Computed values

compound; space group; experiment; functional; remark; result
KBiP2S6; P21; band gap = 2.3 eV (powder, 295 K, UV-vis diffuse reflectance); HSE06; -; "computed smallest direct gap 3.16 eV; computed band gap in the presence of spin-orbit coupling 2.32 eV"
La3NbO7; Cmcm; La3NbO7 (phase not stated): band gap = 3.9 eV (powder); HSE06; -; "computed smallest direct gap 4.60 eV; computed band gap in the presence of spin-orbit coupling 4.45 eV; crystallographic density Dx 6.30 g/cm^3; decomposition energy (negative if stable) 6 meV atom⁻¹"
pyrochlore Er2Sn2O7; -; -; HSE06; 4f levels left out; "computed smallest direct gap 4.57 eV; computed band gap in the presence of spin-orbit coupling 4.56 eV"
TiSnO4; P-421m; -; HSE06; -; computed smallest direct gap 3.49 eV
SiTe2; Fdd2; -; HSE06; -; "computed smallest direct gap 1.89 eV; computed band gap in the presence of spin-orbit coupling 1.68 eV"
La3InO6; Cmc21; -; r²SCANh; -; "computed smallest direct gap 4.24 eV; computed band gap in the presence of spin-orbit coupling 4.10 eV; crystallographic density Dx 6.36 g/cm^3; decomposition energy (negative if stable) 30 meV atom⁻¹"
wolframite-type ScTaO4; -; -; HSE06; -; computed smallest direct gap 5.83 eV
Rb2MoF8; Pnma; -; HSE06; -; "computed smallest direct gap 4.33 eV; computed band gap in the presence of spin-orbit coupling 4.33 eV"
CoNb2O6; P42/mnm; -; HSE06; -; "computed smallest direct gap 3.09 eV; computed band gap in the presence of spin-orbit coupling 3.04 eV"
SrThN2; R-3m; -; HSE06; -; computed smallest direct gap 1.90 eV
CsVWO6; Ima2; -; HSE06; -; "computed smallest direct gap 3.92 eV; computed band gap in the presence of spin-orbit coupling 3.80 eV"
Ba3Sc2O6; I4/mmm; -; HSE06; -; "computed smallest direct gap 3.45 eV; computed band gap in the presence of spin-orbit coupling 3.45 eV"
24R-SiC; -; SiC (cubic, F-43m): smallest direct gap = 6.0 eV (300 K); r2SCAN; -; computed smallest direct gap 3.25 eV
AgBiTe2; R-3m; "AgBiTe2 (rocksalt (B1), Fm-3m): band gap = 0.3 eV; AgBiTe2 (room-temperature phase, hexagonal): density = 8.3 g/cm³ (298 K, not thermodynamically stable, X-ray)"; r²SCANh; -; "computed smallest direct gap 1.58 eV; crystallographic density Dx 8.03 g/cm^3; decomposition energy (negative if stable) 27 meV atom⁻¹"
ScO2; C2/m; -; r²SCANh; -; "computed smallest direct gap 5.05 eV; crystallographic density Dx 4.07 g/cm^3; decomposition energy (negative if stable) 87 meV atom⁻¹"
Sb(N3)3; R-3; -; HSE06; -; "computed smallest direct gap 3.64 eV; computed band gap in the presence of spin-orbit coupling 3.42 eV"
Hg2GeSiAs4; I-4; -; HSE06; -; "computed smallest direct gap 0.08 eV; computed band gap in the presence of spin-orbit coupling 0.00 eV"
Rb3(CO3)F; R-3c; -; HSE06; -; computed smallest direct gap 5.39 eV
TmBiTe3; R3m; -; HSE06; 4f levels left out; computed smallest direct gap 1.43 eV
SrV10O15; Cmce; -; r2SCAN; -; computed smallest direct gap 0.24 eV
CrI2Cl; C2/m; -; HSE06; -; computed smallest direct gap 1.94 eV
Mg2ZnP2; P3m1; -; HSE06; -; computed smallest direct gap 2.21 eV
MgZrN2; R-3m; -; HSE06; -; "computed smallest direct gap 3.17 eV; computed band gap in the presence of spin-orbit coupling 2.02 eV"
Ca4Ta6O19; I23; -; HSE06; -; "computed smallest direct gap 4.33 eV; computed band gap in the presence of spin-orbit coupling 4.33 eV"